Computed values

| Compound | Space group | System | lab value | Method | Remark | Result |
|---|---|---|---|---|---|---|
| MnP-type nickel monosilicide(001) | - | d_slab = 5.5 Å | - | r²SCAN | - | density of states within about 0.2 eV of the Fermi level 0.566 states/eV per atom |
| BaCa5 | C2/m | (100) surface, 9.8 Å film | - | r²SCAN | - | work function 2.83 eV |
| YScCo4B4 | P4/mmm | neutral Y-on-Co antisite, 40-atom cell | - | PBE | - | density of states within about 0.4 eV of the Fermi level 0.541 states/eV per atom |
| orthorhombic B₂K₃NbO₁₂Ta₂ | Amm2, No. 38 | - | - | MACE-MPA-0 (machine-learned potential) | - | formation energy -2.75 eV per atom |
| ZrSnS4 | P2/m | sheet, 2 layers | - | PET-OMat-S+D3(BJ) (machine-learned potential) | - | cleavage energy 0.38 J/m² |
| trigonal MoSTe₃V | P3m1, No. 156 | substitutional I impurity at the Te site (site 2 of 3), 1 of 12 replaced | - | LDA | doubtful: it includes the strain energy of another functional's geometry | substitution energy -0.68 eV |
| Li4PbSe2I2 | P4/mmm | - | - | RPBE | doubtful: it includes the strain energy of another functional's geometry | formation energy -0.98 eV per atom |
| GeSi4 | Imma | - | Si0.8Ge0.2 (alloy, amorphous): optical gap = 1.62 eV (film, hydrogenated (a-Si1-xGex:H), glow discharge) | HSE06@PBE | - | computed widest gap near the Fermi level 1.000 eV; computed gap between filled and empty levels 1.000 eV |
| gold | - | (111)-oriented film, ~12 Å thick | - | PBEsol | - | work function 5.30 eV |
| GaBP2 | R3m | Cd substituting for Ga, 25% Cd | - | PBEsol | - | computed gap between filled and empty levels 0.000 eV |
| trigonal As₂Ga₃Sb(11-20) | P3m1, No. 156 | d_slab = 10.4 Å | - | HSEsol | - | computed band gap 1.24 eV |
| trigonal GaIn₃Se₂Te₂ | P3m1, No. 156 | neutral In-on-Te antisite (next to 3 Ga), relative to the pure elements, supercell of 32 atoms | - | SevenNet-l3i5+D3(BJ) (machine-learned potential) | - | formation energy 1.48 eV |
| ilmenite-type lithium tantalate | R-3, No. 148 | - | LiTaO3 (R3c): band gap = 4.71 eV (UV absorption edge) | PBE | - | computed band gap 4.45 eV |
| 3R-molybdenum diselenide | - | 2D form, 3L | - | PET-OMat-S+D3(BJ) (machine-learned potential) | - | cleavage energy 0.54 J/m² |
| Au₂CaCd | - | (110)-oriented film, ~7 Å thick | - | PBEsol | doubtful | density of states within about 0.2 eV of the Fermi level 0.440 states/eV per atom |
| orthorhombic CN₂Zr₃ | Immm, No. 71 | - | - | PBEsol | - | density of states within about 0.4 eV of the Fermi level 0.284 states/eV per atom |
| monoclinic Al₄AsP₃(010) | Cm, No. 8 | d_slab = 9.8 Å | - | HSE06@PBE | - | computed band gap 1.69 eV |
| hexagonal N₄Ta₃W | P-6m2, No. 187 | neutral Ta-site vacancy (site 1 of 2), relative to the pure elements, supercell of 32 atoms | - | PET-MAD-S 1.6 (machine-learned potential) | - | formation energy 0.68 eV |
| S₃Sb₄SeTe₂ | - | substitutional Sn impurity at the Sb site (site 3 of 4) in a sheet, 1 of 16 replaced | - | HSEsol | - | computed widest gap near the Fermi level 0.417 eV; computed gap between filled and empty levels 0.409 eV; largest spin moment on one atom 0.176 μB |
| InGaPAs | Cm | (010) surface, 10.3 Å film | - | HSE06@PBE | - | electron affinity 3.85 eV |
| rhombohedral Cr₂GeSiTe₆ | R3, No. 146 | substitutional Sn impurity at the Cr site (site 1 of 2), 1 of 6 replaced | - | PBE0 | - | net spin moment of the cell 14 μB; largest spin moment on one atom 3.360 μB |
| monoclinic MoSeTe | Pm, No. 6 | 2D form, 1L | - | LDA | - | work function 4.87 eV |
| triclinic MoRe₂Se₄ | P1, No. 1 | substitutional Ru impurity at the Re site (site 2 of 4), 1 of 8 replaced | - | r²SCAN | - | substitution energy 0.73 eV |
| AlCu2InO4 | P-3m1 | - | - | HSEsol | - | computed smallest direct gap 3.101 eV |
| gallium(II) telluride | - | 2D form | - | r²SCAN | - | ionization potential 5.50 eV |
| orthorhombic HfPdSi(010) | Pnma, No. 62 | d_slab = 7.7 Å | - | PET-OMat-S+D3(BJ) (machine-learned potential) | - | surface energy 2.75 J/m² |
| rhombohedral AlAs₂FeO₆ | R3m, No. 160 | - | - | LAK | - | largest spin moment on one atom 4.155 μB |
| InGa3Te2Se2 | P3m1 | Ge substituting for Ga (next to 1 Ga and 3 Se), 1 in 12 | - | PBE+D3 | doubtful: it includes the strain energy of another functional's geometry | substitution energy 1.26 eV |
| monoclinic aluminium tantalate(100) | C2/m, No. 12 | d_slab = 17.4 Å | - | PBE | doubtful: it includes the strain energy of another functional's geometry | surface energy 1.48 J/m² |
| delafossite AlAuO₂ | R-3m, No. 166 | neutral Au-site vacancy, relative to the pure elements, supercell of 28 atoms | - | PBEsol | - | formation energy 0.11 eV |
| monoclinic AlB₃N₄ | Pm, No. 6 | neutral interstitial H atom, relative to the pure elements, supercell of 32 atoms | - | LAK | doubtful: it includes the strain energy of another functional's geometry | formation energy 3.49 eV |
| trigonal CdMgTe₂(11-20) | P3m1, No. 156 | d_slab = 6.9 Å | - | PBEsol | - | mean distance to the nearest neighbour 2.746 Å; distance between the film's outermost nuclei 4.959 Å; shortest distance between two atoms 2.720 Å |